DFT results

Ba7Cl2F12 in P-6 was studied in DFT (r2SCAN), where its V/N equals 19.4 A^3/atom. Within DFT (r2SCAN), HfZr3O in Pm-3m, cubic is found to have a V/N of 18.6 A^3/atom. Within DFT (r2SCAN), AlGeO2(AsO4) in P1 is found to have a V/N of 13.7 A^3/atom. CaMn3Si2O8 in Pmn2_1, orthorhombic was studied in r2SCAN+U, where its V/N equals 12.2 A^3/atom. InV3O9 in P-6c2, hexagonal was studied in DFT (r2SCAN), where its V/N equals 19.0 A^3/atom. Within DFT (r2SCAN), Ti2Au2N in P-3m1, trigonal is found to have a V/N of 14.3 A^3/atom. Na2Cu2MgZnTe4 in Pm, monoclinic was studied in DFT (r2SCAN), where its V/N equals 26.5 A^3/atom. Sn3Ge19Si4 in P1 was studied in r2SCAN+rVV10, where its V/N equals 23.8 A^3/atom. Within DFT (r2SCAN), RuIr2Zn9 in P-3m1, trigonal is found to have a V/N of 13.6 A^3/atom. Experimentally, V2O5 (Pmmn) has a volume of 12.91 Å³/atom (diffraction). Within DFT (r2SCAN), γ′-V2O5 in Pnma is found to have a V/N of 13.8 A^3/atom. Within DFT (r2SCAN), NaAgBeSiS4 in Pc, monoclinic is found to have a V/N of 19.9 A^3/atom. Experiment gives In2Se3 (R-3m) a volume of 27.85 Å³/atom (diffraction). indium sesquiselenide in Cm, monoclinic was studied in r2SCAN+rVV10, where its V/N equals 27.0 A^3/atom.